Simulation summary

Cd2Hg4S3Te3 in P3m1, No. 156 was studied in PBE (remark: doubtful: it includes the strain energy of another functional's geometry), where its formation enthalpy equals -0.32 eV/atom. Mg4Ta2S9 in P-3c1 was studied in PBE (remark: doubtful: it includes the strain energy of another functional's geometry), where its formation enthalpy equals -1.18 eV/atom. YNb in Pm-3m was studied in LAK, where its formation enthalpy equals 0.66 eV/atom. Within PBE+D3(BJ), Rb2AuSbI6 in P4/mmm, No. 123 (remark: doubtful: it includes the strain energy of another functional's geometry) is found to have a formation enthalpy of -0.95 eV/atom. HfSnSi2O8 in I-4m2 was studied in MS2, where its formation enthalpy equals -2.83 eV/atom. Within revPBE, Pt2Ni2GeSi3 in Pm is found to have a formation enthalpy of -0.46 eV/atom. Within LDA, TiNbS3Se in P3m1, No. 156 (remark: doubtful: it includes the strain energy of another functional's geometry) is found to have a formation enthalpy of -1.19 eV/atom. Si2CGe in P63mc, No. 186 was studied in PBE, where its formation enthalpy equals 0.38 eV/atom. Within PET-OMAD-S (machine-learned potential), Ge2SnSiN4 in I-4, No. 82 is found to have a formation enthalpy of 0.10 eV/atom. Within LDA, GeBiGaS4 in R3m is found to have a formation enthalpy of -0.44 eV/atom. Within r2SCAN+D3(BJ)-ATM, BaZnOS (barium zinc oxysulfide) in Cmcm, No. 63 (remark: doubtful: it includes the strain energy of another functional's geometry) is found to have a formation enthalpy of -2.11 eV/atom. Ag2CrO4 (silver chromate) in Cmcm, No. 63 was studied in LDA (remark: doubtful: it includes the strain energy of another functional's geometry), where its formation enthalpy equals -1.31 eV/atom. When Ag2CrO4 (Pnma) is measured, the formation enthalpy is -712.1 kJ/mol (298 K). Within LDA, Ga4P in P-43m, No. 215 is found to have a formation enthalpy of 0.17 eV/atom. Within PBE, La11Ni4In9 in Cmmm, No. 65 is found to have a formation enthalpy of -0.51 eV/atom. SrAl2SnO6 in I-42m, No. 121 was studied in r2SCAN, where its formation enthalpy equals -2.73 eV/atom. Within PBE, BaSrTi2Se6 in P4/mmm, No. 123 is found to have a formation enthalpy of -1.35 eV/atom. Within r2SCAN+rVV10, ThPd2H2 in P6/mmm, No. 191 is found to have a formation enthalpy of -0.57 eV/atom. Within PBE, HfNbO4 in Pc is found to have a formation enthalpy of -3.00 eV/atom. SnSi2 in Fm-3m, No. 225 was studied in PBEsol, where its formation enthalpy equals 0.68 eV/atom. MnSn2 (manganese distannide) in Fddd, No. 70 was studied in PBEsol (remark: not the ground state; doubtful: it includes the strain energy of another functional's geometry), where its formation enthalpy equals 0.01 eV/atom. When MnSn2 (tetragonal, I4/mcm) is measured, the formation enthalpy is -27.4 kJ/mol (298 K). CdGa2As2 in Cmmm, No. 65 was studied in MS2 (remark: doubtful: it includes the strain energy of another functional's geometry), where its formation enthalpy equals 0.12 eV/atom. Within LDA, Ga2PSb in R-3m, No. 166 is found to have a formation enthalpy of -0.03 eV/atom. BiScSeTe2 in R3m, No. 160 was studied in PBE+D3(BJ), where its formation enthalpy equals -0.82 eV/atom. Within PBEsol, Ag2CoSn in F-43m, No. 216 is found to have a formation enthalpy of 0.18 eV/atom. CdZnPt2F12 in P-1, No. 2 was studied in PBE, where its formation enthalpy equals -1.70 eV/atom. WSnS3Se in P3m1, No. 156 was studied in rev-vdW-DF2, where its formation enthalpy equals -0.42 eV/atom. argutite (germanium dioxide) was studied in r2SCAN, where its formation enthalpy equals -1.86 eV/atom. In experiments on it, the formation enthalpy is -580.1 kJ/mol, or -2.004 eV/atom (298.15 K). Al2Sc5N7 in I-4m2, No. 119 was studied in PBEsol, where its formation enthalpy equals -1.59 eV/atom. Within PBE, HfTi2MoN4 in P4/mmm, No. 123 (remark: doubtful: it includes the strain energy of another functional's geometry) is found to have a formation enthalpy of -1.32 eV/atom. Hf2Mo2S3Te5 in Pm, No. 6 was studied in LDA (remark: doubtful: it includes the strain energy of another functional's geometry), where its formation enthalpy equals -0.69 eV/atom. Within PBEsol, Pt6GeSi2 in P31m is found to have a formation enthalpy of -0.56 eV/atom. SrTl in Pm-3m was studied in PET-MAD-S 1.6 (machine-learned potential), where its formation enthalpy equals -0.53 eV/atom.